Calculated properties

Task: estimate the r2SCAN result for NiKO6I (P312) (+1.2% [0001] uniaxial strain).
Answer: volume 14.5 Å³/atom

Q: What does OFR2 give for SnGeO4 (I-4m2)?
A: The volume is 12.1 Å³/atom.

Task: estimate the PET-OMat-S (machine-learned potential) result for Al3Sc2SiGe (P-1) ((001) plane strained biaxially by +4.5%).
Answer: volume 18.7 Å³/atom

Task: estimate the PET-OMat-S (machine-learned potential) result for PtW3 (Pm-3n).
Answer: volume 16.0 Å³/atom

Q: What does SG4 give for Sn2NiY (Cmcm)?
A: The volume is 21.4 Å³/atom.

Task: estimate the PBEsol result for Mn2CaC2 (Fddd) (ferromagnetically ordered).
Answer: volume 11.3 Å³/atom

Q: What does PET-MAD-S 1.6+D3(BJ) (machine-learned potential) give for ordered Zn0.4Cd0.6S0.2Se0.8 (Imm2)?
A: The volume is 25.1 Å³/atom.

Q: What does PBEsol give for Hg3RbNa2BiAs (P3m1)?
A: The volume is 30.0 Å³/atom.

Task: estimate the PET-OMat-S (machine-learned potential) result for VNb11 (Cmmm).
Answer: volume 17.9 Å³/atom

Q: What does PBEsol give for AlNi5Mn (P4/mmm) (remark: not the ground state)?
A: The volume is 11.8 Å³/atom.

Task: estimate the SOGGA result for Pd3NbGe2 (P6_3/mmc).
Answer: volume 15.0 Å³/atom

Experimentally, Al2Ti (Cmmm) has a volume of 16.09 Å³/atom (diffraction).
Task: estimate the PBEsol result for Al2Ti (Cmmm).
Answer: volume 15.6 Å³/atom

When unstrained AuTi (Pm-3m) is measured, the volume is 17.23 Å³/atom (diffraction).
Task: estimate the LDA result for B11 AuTi ((001) plane strained biaxially by +1%).
Answer: volume 16.2 Å³/atom

Q: What does SevenNet-0 (machine-learned potential) give for VNb3 (Cmcm) (-3% [001] uniaxial strain)?
A: The volume is 17.3 Å³/atom.

Task: estimate the PBEsol result for Al5Ag6Ti (Cmmm) ((001) plane strained biaxially by +1.5%).
Answer: volume 16.2 Å³/atom

Q: What does PBEsol give for ordered Cs2AgP0.5As0.5 (Amm2) ((100) plane strained biaxially by -0.8%)?
A: The volume is 33.9 Å³/atom.